We ran PBE+D3(BJ) on Bi5SbS6 in P3m1 and found that its density ρ is 7.163 g/cc, its ⟨dNN⟩ is 2.814 Å, its lattice parameter along the a axis is 4.072 Å, its c-axis lattice parameter is 21.94 Å and its average distance from the S site to the atoms in its nearest-neighbour shell is 2.842 Å. When ordered Cd₀.₂₅Zn₀.₇₅S₀.₅Se₀.₅ in P3m1, trigonal (P = 4 GPa) is calculated with Stillinger-Weber (force field), the volume is 21.3 Å³ per atom. We ran r2SCAN on SnHfSi₂O₈ in Pmmm, orthorhombic and found that its theoretical band-gap energy is 2.67 eV. We ran PBEsol on Ti2TaNbB8 in Pmmm (+3% biaxial strain in the (100) plane, other dimensions held) and found that its electronic density of states near the Fermi level (within about 0.4 eV) is 0.273 states/eV per atom, its strain energy Es is 32.15 meV/atom and its ⟨σ∥⟩ (tension positive) is 18.59 GPa. We ran GW (G0W0@PBE) on ordered Ge₀.₇₅Si₀.₂₅O₂ in P2/m, monoclinic and found that its theoretical band-gap energy is 4.33 eV. We ran PBEsol on SiGe in P3m1 (at 2 GPa) and found that its volume strain εV is -2.285 %. We ran PET-OMAD-S+D3(BJ) (machine-learned potential) on YSc₆N₇ in R3̄m, rhombohedral and found that its bulk modulus is 199 GPa. When ordered Sn₀.₅GeSi₁.₅N₄ in Pm, monoclinic ((010)-plane biaxial strain: -2.4%) is calculated with PBE, the maximum first-shell Sn–neighbour separation r_max is 2.030 Å and the strain component in the direction normal to (010) is 0.887 %. We ran PBE on rutile NbO2 in P42/mnm and found that its electronic density of states near the Fermi level (within about 0.2 eV) is 0.494 states/eV per atom. When rock-salt LaP in Fm-3m (+3% biaxial strain in the (001) plane) is calculated with PBE+D3(BJ) (remark: doubtful), the electronic density of states near the Fermi level (within about 0.2 eV) is 0.102 states/eV per atom. We ran PW91 on CoSe in P6₃/mmc, hexagonal (in the unit cell of TiSe) and found that its magnetization M is 0.51 μ_B/atom. We ran SevenNet-0 (machine-learned potential) on FeCoNa₂O₄ in P3̄m1, trigonal and found that its lowest zone-centre optic mode frequency (negative when imaginary) is 53.75 cm^-1. We ran PBE0@PBE on SiC in P3m1, trigonal ((0001)-plane biaxial strain: -0.75%) and found that its theoretical minimum direct band gap is 4.565 eV. In experiments on unstrained SiC (3C, F-43m), the smallest direct gap is 6.0 eV (298 K). When rock salt InN is calculated with AM05, the ΔEf is 0.22 eV/atom. Experimentally, InN (wurtzite, P63mc) has a formation enthalpy of -4.6 kcal/mol (298 K). We ran PBE on A15 SnZr₃ and found that its lowest zone-centre optic mode frequency (negative when imaginary) is 88.75 cm^-1. We ran PW91 on Sn₂ZnNi in P3̄m1, trigonal (remark: doubtful: it includes the strain energy of another functional's geometry) and found that its ΔEf is -0.13 eV/atom. When Si in Ia3̄, cubic is calculated with SCC-DFTB (tight binding), the volume is 18.5 Å³ per atom. As measured, Si (Ia-3) has a volume of 18.26 Å³/atom (diffraction). We ran PBEsol+D3(BJ) on AlIn₂N₃ in Cmc2₁, orthorhombic (P = 10 GPa) and found that its volume is 12.8 Å³ per atom. When AlScYN₃ in C2/m, monoclinic is calculated with PBE, the lattice parameter along the a axis is 10.70 Å, the lattice constant b is 3.265 Å, the c-axis lattice parameter is 8.894 Å, the density ρ is 4.756 g/cc, the ⟨dNN⟩ is 2.104 Å and the lattice parameter β (conventional cell) is 114.2 deg. We ran r2SCAN on MgSnCdO₃ in P4mm, tetragonal (P = 6 GPa) (remark: doubtful) and found that its CBM effective mass is 0.38 m_e. We ran vdW-DF-cx on a sheet of In2SeS (remark: doubtful) and found that its VBM depth below vacuum is 6.25 eV. We ran PBE on CuCo₅ in P3̄m1, trigonal ((0001)-plane biaxial strain: +0.8%) and found that its theoretical band-gap energy is 0.00 eV. We ran PBEsol on a two-dimensional structure of GeSe (uniaxial ε = +2.25% along the shortest lattice translation) and found that its electron affinity is 3.60 eV. When SnBaS₂ in R3̄m, rhombohedral (in the unit cell of PbSnS₂) is calculated with PBEsol, the elastic modulus C33 is 109.3 GPa, the elastic modulus C44 is 67.79 GPa, the ν (Hill average) is 0.354, the longitudinal wave velocity of the polycrystalline aggregate is 4.847 km s⁻¹, the transverse sound velocity vt of the polycrystalline aggregate is 2.302 km s⁻¹ and the Debye temperature ΘD from the average sound velocity is 264.8 K. When unstrained SnBaS2 (monoclinic, P21/c) is measured, the Debye temperature is 198 K (powder, calorimetric, heat capacity). When ordered Mo₀.₅W₀.₅Te₂ in P3̄m1, trigonal is calculated with MACE-MPA-0 (machine-learned potential) (remark: doubtful: it includes the strain energy of another functional's geometry), the ΔEf is -0.20 eV/atom. When MgZn4O5 in R-3m (-1.5% biaxial strain in the (0001) plane) is calculated with PBEsol, the strain energy Es is 4.920 meV/atom and the ⟨σ∥⟩ (tension positive) is -5.238 GPa. When Al₃IrRu₄NbTi in Amm2, orthorhombic ((100)-plane biaxial strain: -0.75%) is calculated with PBEsol (remark: doubtful), the electronic density of states near the Fermi level (within about 0.2 eV) is 0.396 states/eV per atom. When PtK₂C₂ in P3̄m1, trigonal is calculated with PW91 (remark: doubtful), the mh* (harmonic average over directions) is 0.497 m_e. We ran r2SCAN on a two-dimensional structure of SnSe and found that its electron affinity is 3.56 eV. When Li₇AuO₄ in R3̄m, rhombohedral (P = 16 GPa) is calculated with PBE, the volume is 10.4 Å³ per atom. When wurtzite CdTe (ε_[11̄00] = -1%, uniaxial) is calculated with PBEsol, the mh* (harmonic average over directions) is 0.166 m_e, the strain energy Es is 0.458 meV/atom and the uniaxial stress σ (positive in tension) is -0.391 GPa. Measurements on unstrained CdTe (zincblende, F-43m) find a hole mass of 0.66 m_e (77 K). When AlCoRuNb in P4mm, tetragonal (ε_[001] = +2%, uniaxial) is calculated with r2SCAN, the theoretical band-gap energy is 0.00 eV.